Simulation summary

compound & space group & experiment & functional & result \\
\hline
hexagonal barium manganite & P6$_3$mc, hexagonal & BaMnO3 (hexagonal, P63/mmc): ordered moment = 3 μB (for Mn, 1.8 K) & optB88-vdW & spin moment of Mn 2.19 μB \\
orthorhombic CaBi$_2$ & Cmcm, orthorhombic & - & r2SCAN+D3 & energy of formation -0.7 eV/atom \\
trigonal Bi$_4$GeTe$_7$ & P$\bar{3}$m1, trigonal & a = 4.348, c = 23.92 Å & LDA & lattice constant a 4.311 Å; lattice constant c 23.368 Å \\
zircon-type lutetium orthovanadate & - & band gap = 3.87 eV (luminescence excitation spectra) & PBE & calculated band gap 2.9 eV \\
monoclinic Ag$_2$In$_2$GeSe$_6$ & Cc, monoclinic & a = 12.692, b = 7.492, c = 12.644 Å (on the paper's own axes) & rev-vdW-DF2 & lattice constant a 12.816 Å; lattice constant b 7.566 Å; lattice constant c 12.753 Å; cell angle β 109.94 degrees \\
tetragonal ZrAu$_2$ & I4/mmm, tetragonal & a = 3.53 Å (MoSi2 type) & optB88-vdW & lattice constant a 3.596 Å; lattice constant c 8.833 Å \\
monoclinic Bi$_3$O$_4$Cl & C2/c, monoclinic & volume = 18.66 Å³/atom (293 K, diffraction) & HSE06 & volume 19 Å³/atom \\
zinc-blende boron arsenide & - & zone-centre TO phonon = 704 cm⁻¹ (zincblende, 11B-dominated mode in natural-isotope BAs, no LO-TO splitting observed, Raman spectroscopy) & r2SCANh & TO phonon at Γ 711 cm⁻¹ \\